ordered In0.5Ga0.5Sb0.5As0.5 [P3m1], (11-20) facet, film thickness 6.6 Å / CHGNet 0.3.0 (machine-learned potential) / E_surf: 0.18 J/m²
Cu2ZrPd [P4/mmm] / DFT (PBE) / electronic DOS in a window of about ±0.4 eV centered on the Fermi energy: 0.782 states/eV per atom
Ge2Si [Imma], Bi-on-Ge substitution (next to 4 Ge), substitution level 1/20 / DFT (PBE) (remark: doubtful: it includes the strain energy of another functional's geometry) / substitution energy E_sub: 1.33 eV
alpha-Sn [Fd-3m], (0 0 1) facet, 10.0 Å slab, dangling bonds saturated with H / DFT (PBEsol) / EA: 4.45 eV
FeB [Cmcm], (0 0 1) facet, film thickness 5.9 Å / DFT (PBEsol) / electronic DOS in a window of about ±0.2 eV centered on the Fermi energy: 0.786 states/eV per atom / electron spin polarization in an energy window around EF: -51.34 % / largest local spin magnetic moment μ_spin: 1.627 Bohr magnetons
ordered Li2S0.5Se0.5 [R-3m], (11-20) facet, film thickness 8.3 Å / DFT (PBE) / E_surf: 0.44 J/m²
SrHBr [P4/nmm], neutral Br monovacancy, periodic cell with 24 atoms / DFT (r2SCAN) / mean radial displacement of the defect's first coordination shell (positive outward): 0.001 Å / maximum host-atom displacement Δr_max: 0.074 Å
BaFe2Al9 [P6/mmm], neutral Fe monovacancy, periodic cell with 24 atoms / DFT (r2SCAN) / mean radial displacement of the defect's first coordination shell (positive outward): 0.008 Å / maximum host-atom displacement Δr_max: 0.086 Å
Bi2Sb4Te9 [Cm], sheet, 2 layers / PBE+D3(BJ) / cleavage energy Ecl: 0.45 J/m²
CdSnSi2O7 [C2] / PBE0@PBE / theoretical band gap Eg: 5.38 eV
HfCu [Pm-3m], (1 1 0) facet, film thickness 4.5 Å / DFT (PBEsol) / work function φ: 3.98 eV
Ti4NbN5 [Immm], (0 0 1) facet, film thickness 7.5 Å / DFT (PBEsol) / electronic DOS in a window of about ±0.2 eV centered on the Fermi energy: 0.575 states/eV per atom
rock-salt PbSe [Fm-3m] / DFT (r2SCAN) / volume: 29.4 Å^3/atom; vs expt.: volume = 28.67 Å³/atom (298 K, diffraction)
CdMnBr2Cl2, two-dimensional crystal / rSCAN / VBM depth below vacuum: 6.70 eV
shandite Co3Sn2S2 / DFT (PBEsol) / volume: 15.0 Å^3/atom; vs expt.: volume = 15.54 Å³/atom (diffraction)
ZnSiCl6 [R-3], (10-10) facet, film thickness 5.3 Å / PET-OMat-S (machine-learned potential) (remark: doubtful: the cells may differ in a second way, such as a distortion that only some of them made, so their differences needn't come from the stated change) / E_surf: -0.37 J/m²
CuAl2-type Zr2Fe, Co-on-Fe substitution, substitution level 1/8 / DFT (r2SCAN) / lattice constant a: 6.233 Å / c-axis length: 5.733 Å / avg. dopant–NN distance (10 neighbors): 2.738 Å / change in cell volume per atom: 0.018 %
AlSb [F-43m], P substituting for Sb, 1 in 16 / HSE06@PBE / theoretical widest band gap in the vicinity of the Fermi level: 1.736 eV / theoretical gap between the highest occupied and lowest unoccupied levels: 1.736 eV; vs expt.: undoped AlSb (sphalerite, F-43m): band gap = 1.6 eV (298 K)
W3GeSi5 [Fmm2] / DFT (PBEsol) / formation energy per atom: -0.37 eV per atom
TiNiSi [P4/nmm], (0 0 1) facet, film thickness 18.6 Å / DFT (PBE) / electronic DOS in a window of about ±0.2 eV centered on the Fermi energy: 0.543 states/eV per atom
ordered ZnSi0.25Ge0.75N2 [P1] / DFT (LDA) (remark: doubtful: it includes the strain energy of another functional's geometry) / excess enthalpy over a mechanical mixture of P21/c ZnGeN2 and P21/c ZnSiN2: 3.766 meV/atom
MoSi2-type FeAl2 [I4/mmm], (1 0 0) facet, film thickness 5.9 Å / DFT (PBE) (remark: doubtful) / E_surf: 2.45 J/m²
TaVN2 [Cm] / revPBE (remark: doubtful: it includes the strain energy of another functional's geometry) / formation energy per atom: -1.11 eV per atom
ordered Sn0.5Ge0.5SSe [Pm] / PBE+D3(BJ) / theoretical band gap Eg: 0.28 eV